Crystal  Space group  System  experiment  Theory  Remark  Result
MgCaZnO3  P3m1  neutral O vacancy (next to 3 Mg and 1 Zn), 24-atom cell, from the pure elements  -  PBE  doubtful: it includes the strain energy of another functional's geometry  defect formation enthalpy ΔH_f 5.05 eV
Cu2HfP2  P-3m1  (0001) face, 12.2 Å thick film  -  SevenNet-0 (machine-learned potential)  -  surface energy per unit area 0.52 J/m2
CdZn3O4  P3m1  -  CdZn3O4 (alloy, P63mc): band gap 2.46 eV (film, near-band-edge luminescence)  PBEsol  doubtful: the gap is so narrow that the bands may be crossed or inverted  computed lowest direct bandgap 0.113 eV
NiCu4  C2/m  -  -  PET-OMat-S (machine-learned potential)  -  volume 11.5 Å³/atom
Cs2PbSnBr5Cl  Amm2  -  -  PET-OMAD-S (machine-learned potential)  -  volume 38.5 Å³/atom
Al2CS  R3m  -  -  PBE  -  unit-cell parameter a 3.457 angstrom; c-axis length 18.23 angstrom; volumetric mass density 2.588 g/cm^3; average distance from each atom to its closest neighbor 2.044 angstrom; shortest interatomic contact 1.914 angstrom
SiC  P3m1  substitutional boron on the carbon site (B_C) (site 1 of 5), sublattice concentration 1/20  undoped SiC (6H, P63mc): band gap 3.03 eV (300 K)  r2SCAN+D3(BJ)  -  computed largest energy gap near the Fermi level 1.358 eV; computed electronic gap between occupied and empty levels 0.000 eV
NbMo3C2N2  P3m1  substitutional phosphorus on the carbon site (P_C) (next to 6 Mo), sublattice concentration 1/8  -  PBE  -  electronic DOS in a window of about ±0.4 eV centered on the Fermi energy 0.315 states/eV per atom
CoNiSi4  C2/m  (100) face, 12.3 Å thick film  -  r2SCAN  -  work function 5.01 eV
BaSnO3  Imma  -  BaSnO3 (perovskite, Pm-3m): band gap 3.1 eV  HSEsol  -  computed band gap 2.29 eV
lonsdaleite (C)  P63/mmc  -  C (cubic, Fd-3m): transverse speed of sound 12.304 km/s (0 K); C (diamond, Fd-3m): Poisson's ratio 0.069, longitudinal speed of sound 18.2 km/s (298 K), Debye temperature 2230 K  PBEsol  -  elastic stiffness constant C44 461.9 GPa; Poisson's ratio (Hill) 0.077; longitudinal sound speed in the polycrystalline material 18.12 km s⁻¹; speed of sound (shear waves, polycrystal) 12.27 km s⁻¹; Debye characteristic temperature from elastic data 2239 K
Al4HfZrC5  Cm  substitutional silicon on the carbon site (Si_C) (site 5 of 5), sublattice concentration 1/15  -  rev-vdW-DF2  -  electronic DOS in a window of about ±0.4 eV centered on the Fermi energy 0.174 states/eV per atom